{"compound": "Ca3AgSi3", "space_group": "Imm2", "method": "r2SCAN", "bulk modulus B [GPa]": 58}
{"compound": "orthorhombic Ir4MgNiZn2", "space_group": "Pmn21, No. 31", "method": "r2SCAN", "bulk modulus B [GPa]": 229}
{"compound": "hexagonal AsCoFe", "space_group": "P-62m, No. 189", "method": "r2SCAN", "bulk modulus B [GPa]": 161}
{"compound": "monoclinic F2O4Ti2Zn", "space_group": "C2, No. 5", "method": "r2SCAN", "bulk modulus B [GPa]": 124}
{"compound": "ThGeTe", "space_group": "Imm2", "method": "r2SCAN", "bulk modulus B [GPa]": 78}
{"compound": "AgBi2Te4", "space_group": "R-3m", "method": "r2SCAN+rVV10", "bulk modulus B [GPa]": 40}
{"compound": "perovskite-type BRh3Y", "method": "PBEsol", "bulk modulus B [GPa]": 203}
{"compound": "monoclinic ordered Hf0.5Ti0.5O2", "space_group": "P2/c, No. 13", "method": "r2SCAN", "bulk modulus B [GPa]": 167, "expt.": "Hf0.5Ti0.5O2 (columbite-type (alpha-PbO2), disordered cations, Pbcn): bulk modulus 147 GPa (ceramic, 300 K, high-pressure x-ray diffraction)"}